DFT results

compound & symmetry & functional & result & lab value \\
\hline
Co & Fm-3m & GGA-PBE & single-crystal elastic constant C12 173.1 GPa; single-crystal elastic constant C44 147.7 GPa; maximum atom-resolved spin moment 1.736 μ_B & C12 160 GPa (298 K), C44 92 GPa (298 K); Co (cubic close-packed (fcc), nanocrystalline, Fm-3m): ordered moment 1.8 μB (film, 21.6 nm, for Co, 300 K, SQUID magnetometry) \\
α-Fe & - & GGA-PBE & single-crystal elastic constant C12 148.6 GPa; single-crystal elastic constant C44 98.22 GPa; maximum atom-resolved spin moment 2.276 μ_B; Poisson's ratio (Voigt–Reuss–Hill average) 0.312; aggregate compressional wave velocity V_P 6.046 km/s; transverse wave speed c_T in a polycrystalline solid 3.158 km/s & C12 141 GPa (α, bcc, single crystal, 298 K), C44 116 GPa (bcc, 250 K), ordered moment 2.2 μB (for Fe, neutron scattering), Poisson's ratio 0.286 (298 K, approximate), longitudinal speed of sound 5.85 km/s (293 K, isotropic solid), transverse speed of sound 3.26 km/s \\
Ni & Fm-3m & r²SCAN & single-crystal elastic constant C12 171.3 GPa; single-crystal elastic constant C44 146.9 GPa; maximum atom-resolved spin moment 0.776 μ_B & C12 153 GPa (fcc), C44 125 GPa (fcc), ordered moment 0.6 μB (for Ni, reduced to saturation at 0 K) \\